Simulation summary

1. hexagonal tungsten monocarbide (P-6m2), (11-20) plane strained biaxially by -3%: GGA-PBEsol (remark: without LO-TO splitting) highest Γ-point phonon frequency 683 cm-1
2. Ba1 Cu2 Ni3 (P6/mmm): r²SCAN phonon-limited basal-plane resistivity at 300 K 26.67 micro-ohm cm, phonon-limited electrical resistivity ρc at 300 K 18.75 micro-ohm cm, EPC constant λ 0.138, electronic mean free path at T = 300 K 10.70 nm
3. Ge1 O8 Ti1 Zr2 (Pmmm): GGA-PBEsol Γ-point frequency of the computational cell's topmost phonon branch 847.2 cm-1
4. Au2Ag3In (P-6m2): HSE ΔHf -0.02 eV per atom
5. Ba2SiO4 (dibarium silicate) (I4/mmm): HSE calculated smallest direct gap 4.728 eV
6. Cu1 Mo1 Ru2 (I4/mmm): GGA-PBEsol mean density of states in a window of roughly ±0.2 eV centred on EF 1.055 states/eV per atom, Fermi-surface average of vF 3.654 10⁵ m/s, Voigt–Reuss–Hill shear modulus 96.72 GPa, E_Hill 260.2 GPa, C11 372.1 GPa, C12 203.4 GPa
7. Au1 Cs1 F5 (C2/m): GGA-PBEsol (remark: doubtful) nearest-neighbor distance averaged over all atoms 2.123 Å, a 10.20 Å, angle β between the conventional lattice vectors a and c 117.9 deg, average Au-site bond length (6 nearest neighbors) 2.004 Å
8. Bi1 In1 O2 (P6_3/mmc), (11-20) plane strained biaxially by -3.6%: PET-OMat-S (machine-learned potential) volume per atom 16.8 Å³/atom
9. Co3 Ru1 Y2 (R-3m), using the Sc2RuCo3 cell parameters: DFT-LDA mean density of states in a window of roughly ±0.2 eV centred on EF 1.238 states/eV per atom, max. atomic spin moment ms 0.000 μB
10. Al2 Fe1 Ir2 Pd1 Ti2 (P-4m2), (001) plane strained biaxially by -2%: HSE12s (remark: doubtful) volume per atom 14.0 Å³/atom
11. P1 V3 (Pm-3n): PET-MAD-S 1.6 (machine-learned potential) volume per atom 12.1 Å³/atom
12. GdAgO2 (R-3m): PBEsol+U max. atomic spin moment ms 6.843 μB
13. Al1 Co1 Ni1 Rh1 (Pmmm): r²SCAN (remark: doubtful) lowest optical phonon frequency at Γ (imaginary shown as negative) 169.8 cm-1
14. Al1 Ga2 N4 Y1 (I-4): GGA-PBEsol calculated bandgap 2.00 eV
15. Hf1 Mg1 N4 Sc2 (P2/m): r²SCAN lowest optical phonon frequency at Γ (imaginary shown as negative) 128.1 cm-1
16. Cu1 Ni1 Pt2 Ti2 Zn2 (P-4m2): DFT-LDA mean density of states in a window of roughly ±0.2 eV centred on EF 0.764 states/eV per atom
17. La1 Ni1 O3 (Imma): HSE12s volume per atom 10.9 Å³/atom [experimental value: La1 Ni1 O3 (R-3c): volume 11.25 Å³/atom (diffraction)]
18. Ga1 Nb1 Pt1 (F-43m): r²SCAN conduction-band effective mass 0.15 m0
19. Cu3 In1 Pd2 (P-62m): PET-MAD-S 1.6 (machine-learned potential) compression modulus 98 GPa
20. Ag2 Cu3 Ge1 (R-3m): DFT-LDA ΔHf 0.00 eV per atom
21. Au1 Cd1 Sn1 (F-43m): GGA-PBEsol (remark: without LO-TO splitting) highest Γ-point phonon frequency 125 cm-1
22. body-centered cubic tellurium(VI) fluoride: DD-RSH-CAM calculated smallest direct gap 13.34 eV
23. AlB2-type zirconium boride, +1.5% [0001]/[1-100] shear strain: r²SCAN (remark: without LO-TO splitting) highest Γ-point phonon frequency 770 cm-1
24. Al3 Au1 Ru2 (P4/mmm): PET-OMat-S (machine-learned potential) compression modulus 166 GPa